First-principles data

Formula, Symmetry, Case, measured, Method, Remark, Result
C7H5P, Pc, at 1 GPa, -, HSE06+D3, -, unit-cell parameter a 3.815 angstrom; cell length b 5.629 angstrom; c 13.66 angstrom; mass density 1.364 g/cm³; mean nearest-neighbour (NN) spacing 1.163 angstrom; minimum first-shell distance around C 1.067 angstrom
CrPt3, P63/mmc, spins parallel, -, DFT-PBEsol, -, unit-cell parameter a 5.453 angstrom; c 4.461 angstrom; mass density 18.42 g/cm³; mean nearest-neighbour (NN) spacing 2.707 angstrom
W3VS8, P-6m2, -, -, r²SCAN+D3(BJ), -, unit-cell parameter a 3.169 angstrom; c 24.58 angstrom; mass density 6.673 g/cm³; mean nearest-neighbour (NN) spacing 2.391 angstrom
tungsten oxytetrabromide, I4, -, "a = 8.96, c = 3.93 Å", r²SCAN+rVV10, -, unit-cell parameter a 9.048 angstrom; c 3.839 angstrom; mass density 5.489 g/cm³; mean nearest-neighbour (NN) spacing 2.232 angstrom; minimum first-shell distance around Br 2.460 angstrom; longest Br–neighbour distance in the first coordination sphere 2.460 angstrom
germanium dibromide, P-3m1, -, -, rev-vdW-DF2, -, unit-cell parameter a 4.013 angstrom; c 6.313 angstrom; mass density 4.383 g/cm³; mean nearest-neighbour (NN) spacing 2.832 angstrom
ordered Ga2.5Al0.5NAs2, Cm, -1.5% uniaxial strain along [001], -, DFT-r2SCAN, -, unit-cell parameter a 16.09 angstrom; cell length b 3.744 angstrom; c 7.464 angstrom; mass density 5.335 g/cm³; mean nearest-neighbour (NN) spacing 2.158 angstrom; minimum first-shell distance around As 2.362 angstrom
Se, Cmme, at 6 GPa, "Se (grey, P3121) at ambient pressure: density 4.81 g/cm³", r²SCAN+D3(BJ), -, unit-cell parameter a 4.264 angstrom; cell length b 9.600 angstrom; c 4.221 angstrom; mass density 6.072 g/cm³; mean nearest-neighbour (NN) spacing 2.225 angstrom; minimum first-shell distance around Se 2.225 angstrom
ZrGeSiN4, Imma, -0.5% biaxial strain in the (001) plane, -, DFT-r2SCAN, -, unit-cell parameter a 5.925 angstrom; cell length b 5.942 angstrom; c 8.487 angstrom; mass density 5.512 g/cm³; mean nearest-neighbour (NN) spacing 1.880 angstrom; minimum first-shell distance around N 1.744 angstrom
Lu2ScCuO6, P-1, -, -, DFT-r2SCAN, -, unit-cell parameter a 3.363 angstrom; cell length b 5.259 angstrom; c 6.831 angstrom; mass density 7.784 g/cm³; mean nearest-neighbour (NN) spacing 2.001 angstrom
ordered PbCd2S0.5Se2.5, P3m1, -, -, DFT-HSE06, -, unit-cell parameter a 4.348 angstrom; c 23.01 angstrom; mass density 5.691 g/cm³; mean nearest-neighbour (NN) spacing 2.705 angstrom
scheelite-type zirconium germanate, -, -1% biaxial strain in the (001) plane, "unstrained ZrGeO4 (scheelite type, I41/a): a = 4.87, c = 10.57 Å", DFT-r2SCAN, -, unit-cell parameter a 4.830 angstrom; c 10.69 angstrom; mass density 6.071 g/cm³; mean nearest-neighbour (NN) spacing 1.828 angstrom; minimum first-shell distance around Zr 2.127 angstrom; longest Zr–neighbour distance in the first coordination sphere 2.281 angstrom
Cs2PdF3Br, Amm2, -0.75% biaxial strain in the (001) plane, -, DFT-HSE06, -, unit-cell parameter a 4.138 angstrom; cell length b 10.62 angstrom; c 8.663 angstrom; mass density 4.439 g/cm³; mean nearest-neighbour (NN) spacing 2.347 angstrom; minimum first-shell distance around Pd 1.969 angstrom
Ti2Ru, P-3m1, -, -, DFT-r2SCAN, -, unit-cell parameter a 4.403 angstrom; c 5.437 angstrom; mass density 7.160 g/cm³; mean nearest-neighbour (NN) spacing 2.683 angstrom
Ba2CoAuN, P4/mmm, -, -, DFT-r2SCAN, -, unit-cell parameter a 5.747 angstrom; c 3.537 angstrom; mass density 7.741 g/cm³; mean nearest-neighbour (NN) spacing 2.532 angstrom
SbNS2F6, C2/m, at 1 GPa, "SbNS2F6 (C2/m): a = 9.74, b = 6.644, c = 5.334 Å (single crystal, 183.2 K, single-crystal X-ray diffraction, on the paper's own axes)", HSE06+D3, -, unit-cell parameter a 9.570 angstrom; c 5.262 angstrom; mass density 3.167 g/cm³; mean nearest-neighbour (NN) spacing 1.768 angstrom
Cs2MnF5, P4/mmm, -, "a = 6.42, c = 4.229 Å (298 K, X-ray diffraction)", DFT-PBEsol, not the ground state, unit-cell parameter a 6.284 angstrom; c 4.273 angstrom; mass density 4.092 g/cm³; mean nearest-neighbour (NN) spacing 2.206 angstrom; minimum first-shell distance around Mn 1.861 angstrom; longest Mn–neighbour distance in the first coordination sphere 1.861 angstrom
Ba2SrLu4O9, R32, at 10 GPa, -, DFT-r2SCAN, -, unit-cell parameter a 5.838 angstrom; c 24.21 angstrom; mass density 8.407 g/cm³; mean nearest-neighbour (NN) spacing 2.210 angstrom; minimum first-shell distance around Ba 2.661 angstrom; longest Ba–neighbour distance in the first coordination sphere 2.749 angstrom
ordered Hf0.75Zr0.25S2, R-3m, +2.4% uniaxial strain along [1-100], -, HSE06+D3, -, unit-cell parameter a 7.383 angstrom; c 18.32 angstrom; mass density 5.161 g/cm³; mean nearest-neighbour (NN) spacing 2.535 angstrom; minimum first-shell distance around S 2.532 angstrom; longest S–neighbour distance in the first coordination sphere 2.577 angstrom
In2GeS, Fdd2, -, -, DFT-r2SCAN, -, unit-cell parameter a 8.498 angstrom; cell length b 8.498 angstrom; c 12.32 angstrom; mass density 4.993 g/cm³; mean nearest-neighbour (NN) spacing 2.610 angstrom
C3H3BrN2S3, P21/m, -0.5% biaxial strain in the (001) plane, -, r²SCAN+D3(BJ), -, unit-cell parameter a 6.994 angstrom; cell length b 6.769 angstrom; c 8.313 angstrom; mass density 2.083 g/cm³; mean nearest-neighbour (NN) spacing 1.379 angstrom; minimum first-shell distance around S 1.635 angstrom
Ag2CdGeSe3Te, Cm, -, -, DFT-HSE06, -, unit-cell parameter a 8.583 angstrom; cell length b 8.419 angstrom; c 7.495 angstrom; mass density 5.675 g/cm³; mean nearest-neighbour (NN) spacing 2.514 angstrom; conventional-cell β 124.2 deg
C10H22MnN4O16P4, P-1, at 7.5 GPa, "C10H22MnN4O16P4 (P-1): a = 7.441, b = 8.566, c = 9.68 Å (single crystal, 153 K, single-crystal X-ray diffraction, on the paper's own axes)", r²SCAN+rVV10, -, unit-cell parameter a 6.556 angstrom; cell length b 8.411 angstrom; c 8.563 angstrom; mass density 2.420 g/cm³; mean nearest-neighbour (NN) spacing 1.174 angstrom; minimum first-shell distance around P 1.493 angstrom
KClF6, R-3m, +1.6% biaxial strain in the (11-20) plane, -, DFT-HSE06, -, unit-cell parameter a 5.477 angstrom; c 15.11 angstrom; mass density 2.424 g/cm³; mean nearest-neighbour (NN) spacing 1.933 angstrom; minimum first-shell distance around K 3.067 angstrom; longest K–neighbour distance in the first coordination sphere 3.130 angstrom
WTiS2Se2, P-6m2, +2.4% biaxial strain in the (0001) plane, -, r²SCAN+D3(BJ), -, unit-cell parameter a 3.395 angstrom; c 12.35 angstrom; mass density 6.115 g/cm³; mean nearest-neighbour (NN) spacing 2.502 angstrom; minimum first-shell distance around Ti 2.456 angstrom; longest Ti–neighbour distance in the first coordination sphere 2.456 angstrom
lithium niobate-type zinc metagermanate, -, at 4.5 GPa, -, DFT-HSE06, -, unit-cell parameter a 4.992 angstrom; c 12.95 angstrom; mass density 6.632 g/cm³; mean nearest-neighbour (NN) spacing 1.881 angstrom; minimum first-shell distance around Zn 1.971 angstrom; longest Zn–neighbour distance in the first coordination sphere 1.971 angstrom
CrPt7, I4/mmm, -3% uniaxial strain along [001], -, DFT-r2SCAN, -, unit-cell parameter a 3.966 angstrom; c 15.25 angstrom; mass density 19.63 g/cm³; mean nearest-neighbour (NN) spacing 2.723 angstrom; minimum first-shell distance around Cr 2.708 angstrom; longest Cr–neighbour distance in the first coordination sphere 2.804 angstrom
SbGa3Se4Te2, Cm, -, -, DFT-r2SCAN, -, unit-cell parameter a 13.48 angstrom; cell length b 3.986 angstrom; c 12.96 angstrom; mass density 5.009 g/cm³; mean nearest-neighbour (NN) spacing 2.462 angstrom; conventional-cell β 120.8 deg
C20H20F6O4PS12, P-1, at 1.5 GPa, "C20H20F6O4PS12 (P-1): a = 5.781, b = 9.22, c = 15.784 Å (single crystal, 293 K, single-crystal X-ray diffraction, on the paper's own axes)", r²SCAN+D3(BJ), -, unit-cell parameter a 5.423 angstrom; cell length b 8.537 angstrom; c 15.80 angstrom; mass density 2.092 g/cm³; mean nearest-neighbour (NN) spacing 1.324 angstrom; minimum first-shell distance around P 1.613 angstrom
Pd6BiAs, R-3m, -, -, DFT-r2SCAN, -, unit-cell parameter a 4.544 angstrom; c 22.02 angstrom; mass density 11.67 g/cm³; mean nearest-neighbour (NN) spacing 2.632 angstrom; minimum first-shell distance around As 2.471 angstrom; longest As–neighbour distance in the first coordination sphere 2.720 angstrom
In2AlGaSe6, P1, +2.25% uniaxial strain along [001], -, DFT-HSE06, -, unit-cell parameter a 6.967 angstrom; cell length b 6.982 angstrom; c 7.165 angstrom; mass density 4.737 g/cm³; mean nearest-neighbour (NN) spacing 2.415 angstrom; minimum first-shell distance around Se 2.323 angstrom
Zr2VFe3, R-3m, spins 120° order, -, DFT-PBEsol, -, unit-cell parameter a 5.073 angstrom; c 11.20 angstrom; mass density 8.001 g/cm³; mean nearest-neighbour (NN) spacing 2.493 angstrom
Ni8AuCuSn2, P3m1, -, -, DFT-PBEsol, -, unit-cell parameter a 4.122 angstrom; c 10.15 angstrom; mass density 10.76 g/cm³; mean nearest-neighbour (NN) spacing 2.510 angstrom